First-principles data

[PBEsol] Gd5AsSb4 in I4/mmm, #139: density = 7.876 g/cm³, mean distance to the nearest neighbour = 3.004 Å, lattice constant a = 4.319 Å, lattice constant c = 30.47 Å, mean distance from the Gd site to its 6 nearest neighbours = 3.053 Å
[HSE06] Sr3BiBr3 in Pm-3m: computed band gap = 2.2 eV
[HSE12s] LiBa2CuAs2 in P-6m2, #187, at the lattice parameters of LiBa2CuSb2: computed smallest direct gap = 0.762 eV
[LDA] CdAu2Al in P4/mmm, #123: density of states within about 0.2 eV of the Fermi level = 0.224 states/eV per atom, mean Fermi velocity = 11.89 10⁵ m/s
[r2SCAN] RuAl2 in Fddd, #70, (001) plane strained biaxially by -3%, remaining dimensions unchanged: lowest optical phonon at the zone centre (negative if imaginary) = 145.9 cm⁻¹
[AM05] Sc3Zn2Ge in P-3m1, #164: energy of formation = -0.5 eV per atom
[GW (G₀W₀@HSE06)] selenium(IV) oxide in Aea2, #41: computed smallest direct gap = 4.664 eV
[PBEsol] 15R-silicon carbide in R3m, #160, 10 GPa: static permittivity = 10 [lab value: SiC (15R, R3m) at ambient pressure: static permittivity 9.7 (in the basal plane)]
[r2SCAN] Zn2Si2PSb3 in C2: energy of formation = -0.1 eV per atom
[PBEsol] SrCa2Al in P4mm, #99: computed band gap = 0.0 eV
[SevenNet-0+D3(BJ) (machine-learned potential)] In2GaAsSb2 in P3m1, #156, -1.5% (0001) biaxial strain (remark: without LO-TO splitting): top optical phonon = 202 cm⁻¹
[MACE-MPA-0 (machine-learned potential)] Ni2AgIn3 in Cmmm, #65 (remark: without LO-TO splitting): top optical phonon = 197 cm⁻¹
[HSE06] Al4N3As in Cm, #8: volume = 13 Å³ per atom
[PBEsol] Sc2Ir3Zn in P-3m1 (remark: without LO-TO splitting): top optical phonon = 292 cm⁻¹
[LDA (VWN)] rock-salt niobium monocarbide, [110]–[001] shear strain: +1.8%: computed band gap = 0.0 eV [lab value: unstrained NbC (Fm-3m): band gap 0 eV (a metal, no gap)]
[r2SCAN] tetragonal PTO, +1% (110) biaxial strain: lowest optical phonon at the zone centre (negative if imaginary) = 95.26 cm⁻¹, lattice thermal conductivity across the c axis at 300 K = 5.970 W/(m K) [lab value: unstrained PbTiO3 (P4mm): thermal conductivity 2 W/(m K) (single crystal)]
[rVV10] CIN in R3m, #160, 3 GPa: lowest optical phonon at the zone centre (negative if imaginary) = 169.1 cm⁻¹
[SCAN] Co2Zn2Ge in P-3m1, #164: volume = 13 Å³ per atom
[WC] ZrAl in Cmcm, on the lattice of ZrSi: density of states within about 0.2 eV of the Fermi level = 0.766 states/eV per atom
[PBEsol] Fe2Co2Ni3Pt in Fmmm: density of states within about 0.4 eV of the Fermi level = 0.843 states/eV per atom, spin polarisation near the Fermi level = -42.90 %, shear modulus (Hill average) = 119.1 GPa, Young's modulus (Hill average) = 304.9 GPa, highest zone-centre vibration of the computed cell = 306.5 cm⁻¹, largest spin moment on one atom = 2.803 μB
[PBEsol] CeSeH in P63/mmc: net moment = 0.3 μB per atom
[LDA (VWN)] molybdenum disulphide in R3m, #160, at the lattice parameters of MoSe2: computed band gap = 0.4 eV
[PET-OMAD-S (machine-learned potential)] HfNb3 in P4/mmm, #123: shear modulus (Hill average) = 17.32 GPa, Young's modulus (Hill average) = 49.73 GPa, elastic constant C11 = 151.5 GPa, elastic constant C12 = 123.1 GPa, elastic constant C13 = 112.6 GPa, elastic constant C33 = 159.6 GPa
[PET-OMat-S+D3(BJ) (machine-learned potential)] HfZrS4 in P-3m1, #164, (2,2) superlattice: volume = 22 Å³ per atom